[PET-MAD-S 1.6 (machine-learned potential)] Al₃As₂Sb (P3m1, no. 156): shear modulus (VRH average) = 34.75 GPa, E_VRH = 87.63 GPa, C11 = 111.1 GPa, C12 = 37.94 GPa, C13 = 31.42 GPa, C33 = 126.5 GPa
[MACE-MPA-0 (machine-learned potential)] Sn₂ZrSiO₈ (C2/m, no. 12): shear modulus (VRH average) = 99.35 GPa, E_VRH = 253.8 GPa, Poisson's ratio from the Hill-averaged bulk and shear moduli = 0.277, polycrystalline longitudinal sound velocity = 7.430 km/s, polycrystalline transverse sound velocity = 4.126 km/s, elastic-constant Debye temperature TD = 606.2 K
[SevenNet-l3i5 (machine-learned potential)] NiHfO3 (R-3): shear modulus (VRH average) = 60.66 GPa, E_VRH = 162.3 GPa, C11 = 282.8 GPa, C12 = 165.7 GPa, C13 = 107.3 GPa, C33 = 211.7 GPa
[SevenNet-0 (machine-learned potential)] MoWO₆ (P2₁, no. 4): shear modulus (VRH average) = 44.32 GPa, E_VRH = 103.2 GPa, Poisson's ratio from the Hill-averaged bulk and shear moduli = 0.164, polycrystalline longitudinal sound velocity = 4.522 km/s, polycrystalline transverse sound velocity = 2.867 km/s, elastic-constant Debye temperature TD = 385.3 K
[MACE-MPA-0+D3(BJ) (machine-learned potential)] tetragonal hafnia: shear modulus (VRH average) = 57.35 GPa, E_VRH = 156.0 GPa, relative total energy (P21/c phase taken as zero) = 36.32 meV/atom, Poisson's ratio from the Hill-averaged bulk and shear moduli = 0.360; vs measured: HfO2 (P21/c): shear modulus 109.2 GPa (powder, sonic resonance at room temperature); HfO2 (phase not stated): Young's modulus 220 GPa, Poisson's ratio 0.2
[PET-OMAD-S (machine-learned potential)] ZnCdTe₂ (P3m1, no. 156): shear modulus (VRH average) = 17.28 GPa, E_VRH = 45.71 GPa, C11 = 64.64 GPa, C12 = 33.47 GPa, C13 = 26.60 GPa, C33 = 85.18 GPa
[MACE-MPA-0 (machine-learned potential)] alpha-germanium monotelluride (R3m, no. 160): shear modulus (VRH average) = 14.93 GPa, E_VRH = 38.57 GPa, C11 = 72.87 GPa, C12 = 20.49 GPa, C13 = 20.36 GPa, C33 = 32.20 GPa; vs measured: shear modulus 23.4 GPa (ultrasonic pulse-echo time of flight), Young's modulus 58.5 GPa (rhombohedral, ceramic, 300 K, derived from ultrasonic sound velocities)
[PET-OMat-S+D3(BJ) (machine-learned potential)] Hf2ZrTiS8 (P2/m): shear modulus (VRH average) = 29.49 GPa, E_VRH = 72.74 GPa, Poisson's ratio from the Hill-averaged bulk and shear moduli = 0.233